{"compound": "NiAuSn₂ intermetallic", "space_group": "P3̄m1, #164", "system": "(101̄0) facet, 10.8 Å film", "method": "PBE", "electronic DOS in a window of about ±0.2 eV centered on the Fermi energy [states/eV per atom]": 0.609}
{"compound": "ZnAg₃ intermetallic", "space_group": "P6₃/mmc, #194", "method": "r2SCAN", "electronic DOS in a window of about ±0.2 eV centered on the Fermi energy [states/eV per atom]": 0.249}
{"compound": "Al₄GeO₈", "space_group": "C2/m, #12", "method": "PBEsol", "a-axis length [Å]": 11.77, "lattice parameter b [Å]": 2.932, "length of lattice vector c [Å]": 9.190, "crystallographic density Dx [g cm⁻³]": 3.914, "mean nearest-neighbour (NN) spacing [Å]": 1.808, "angle β between the conventional lattice vectors a and c [deg]": 124.4, "observed": "Al4GeO8 (phase not stated): density 3.63 g/cm³"}
{"compound": "CsRbF₂ (cesium rubidium fluoride)", "space_group": "P4/mmm, #123", "method": "PBE+D3(BJ)", "volume [Å3/atom]": 26}
{"compound": "ZrTa₂C₃ (zirconium tantalum carbide)", "space_group": "Immm, #71", "system": "(001) facet, 14.5 Å film", "method": "r2SCAN", "vacuum work function [eV]": 4.2}
{"compound": "Al2AsSb", "space_group": "R3m", "system": "(11-20) surface, 8.4 Å film", "method": "PBEsol", "calculated bandgap energy [eV]": 0.8}
{"compound": "copper silver sulfide", "space_group": "Cmcm, #63", "system": "Au(Ag), 1 in 8", "method": "HSE06+D3(BJ)", "calculated widest gap in the density of states around EF [eV]": 1.012, "calculated ε(lowest unoccupied) − ε(highest occupied) [eV]": 1.012, "observed": "undoped AgCuS (room-temperature orthorhombic (beta), Cmc21): band gap 1.25 eV (powder, 300 K, diffuse reflectance)"}
{"compound": "Al₂BP₃", "space_group": "I4̄m2, #119", "system": "Pᵢ⁰, 30-atom cell, from the pure elements", "method": "PET-OMat-S (machine-learned potential)", "defect formation energy [eV]": 0.5}
{"compound": "Cs₆Cl₅Br", "space_group": "Cmmm, #65", "method": "PBEsol+D3(BJ)", "formation energy [eV per atom]": -2.4}
{"compound": "Bi₂Sb₂SeTe₅", "system": "sheet", "method": "PBE", "a-axis length [Å]": 4.322, "lattice parameter b [Å]": 7.502, "out-of-plane distance between the outermost atoms [Å]": 7.445}
{"compound": "SnSSe", "space_group": "P3m1, #156", "system": "sheet, 1 layer", "method": "HSEsol", "calculated bandgap energy [eV]": 1.6, "observed": "SnSSe (alloy, P-3m1): band gap 1.59 eV (nanostructure, diffuse reflectance)"}
{"compound": "TaW₂ intermetallic", "system": "(001) film, about 14 Å thick ({110} on the underlying cubic axes), with Re for the outermost W", "method": "rev-vdW-DF2", "vacuum work function [eV]": 4.9}
{"compound": "IrCo₃Si₄ (iridium cobalt silicide)", "space_group": "R3, #146", "system": "Vac(Ir)⁰, 32-atom cell, from the pure elements", "method": "PBE", "defect formation energy [eV]": 1.5}
{"compound": "LaRu3Si2", "space_group": "P6/mmm", "system": "Ba substituting for La, 1 in 9", "method": "r2SCAN", "electronic DOS in a window of about ±0.4 eV centered on the Fermi energy [states/eV per atom]": 0.411}
{"compound": "In3AlGa2N6", "space_group": "Cm", "method": "PET-OMat-S (machine-learned potential)", "volume [Å3/atom]": 14}
{"compound": "antifluorite K2O", "space_group": "Fm-3m", "system": "(110) surface, 11.2 Å film", "method": "r2SCAN", "EA [eV]": 1.1}
{"compound": "GaAlP₂ (gallium aluminum phosphide)", "space_group": "R3m, #160", "system": "(112̄0) facet, 7.8 Å film", "method": "HSE06@PBE", "ionization energy [eV]": 6.0}
{"compound": "Ni2TaCo6Al3", "space_group": "Pmm2", "method": "PBEsol", "formation energy [eV per atom]": -0.3}
{"compound": "Co₂Pd₃PtNi₂ intermetallic", "space_group": "Amm2, #38", "method": "rVV10", "magnetic moment per atom [μB/atom]": 0.8}
{"compound": "Ru₂PtNi intermetallic", "space_group": "Cm, #8", "system": "(010) facet, 5.3 Å film", "method": "LDA", "remark": "doubtful: it includes the strain energy of another functional's geometry", "E_surf [J m-2]": 3.0}
{"compound": "B₄Ge", "space_group": "Cm, #8", "method": "MACE-MPA-0 (machine-learned potential)", "elastic Debye temperature θD [K]": 696.7}
{"compound": "AuAl intermetallic", "space_group": "Pnma, #62", "system": "(001) facet, 9.4 Å film", "method": "LDA", "electronic DOS in a window of about ±0.2 eV centered on the Fermi energy [states/eV per atom]": 0.332}
{"compound": "CdZn₄S₅ (cadmium zinc sulfide)", "space_group": "R3m, #160", "system": "(112̄0) facet, 5.8 Å film", "method": "PBEsol", "mean nearest-neighbour (NN) spacing [Å]": 2.288, "film thickness t from the outermost nuclear positions [Å]": 4.477, "minimum interatomic distance [Å]": 2.243}
{"compound": "α-bismuth sesquioxide(100) surface", "space_group": "P2₁/c, #14", "system": "10.8 Å film", "method": "r2SCAN", "mean nearest-neighbour (NN) spacing [Å]": 2.156, "film thickness t from the outermost nuclear positions [Å]": 10.06, "minimum interatomic distance [Å]": 2.122}